DFT results

r2SCAN + spin-orbit coupling run on TiCrFeGa (F-43m) finished: spin magnetisation = 0.66 T
r2SCAN + spin-orbit coupling run on Ti₄Mn₃Al (P4/mmm) finished: spin magnetisation = 0.17 T
r2SCAN + spin-orbit coupling run on HfCo₄Al (F4̄3m) finished: spin magnetisation = 0.80 T
r2SCAN + spin-orbit coupling run on Mn₅Si₃ (I4/mcm) finished: spin magnetisation = 1.61 T
r2SCAN + spin-orbit coupling run on YMgFe₄ (F4̄3m) finished: spin magnetisation = 1.12 T
r2SCAN + spin-orbit coupling run on CsBe₂MoF₈ (R3̄) finished: spin magnetisation = 0.19 T
r2SCAN + spin-orbit coupling run on ScMgCo₄ (F4̄3m) finished: spin magnetisation = 0.81 T
r2SCAN + spin-orbit coupling run on K₃Li₂NbF₉ (P3̄m1) finished: spin magnetisation = 0.06 T
r2SCAN + spin-orbit coupling run on L21 HfMnRh₂ finished: spin magnetisation = 0.90 T
r2SCAN + spin-orbit coupling run on Ti5FeSb2 (I4/mcm) finished: spin magnetisation = 0.20 T
r2SCAN + spin-orbit coupling run on antiperovskite Fe₃RhN finished: spin magnetisation = 1.98 T [experiment: net moment = 1.66 μB/atom (from the saturation magnetisation)]
r2SCAN + spin-orbit coupling run on Cu₃CrS₄ (P4̄3m) finished: spin magnetisation = 0.07 T
r2SCAN + spin-orbit coupling run on HfFe₄Cu (F4̄3m) finished: spin magnetisation = 1.31 T
r2SCAN + spin-orbit coupling run on GaCr₅Se₈ (F4̄3m) finished: spin magnetisation = 0.66 T
r2SCAN + spin-orbit coupling run on FeCo₇ (Im3̄m) finished: spin magnetisation = 2.14 T
r2SCAN + spin-orbit coupling run on Mn₄Ir₇Ge₆ (Im3̄m) finished: spin magnetisation = 0.83 T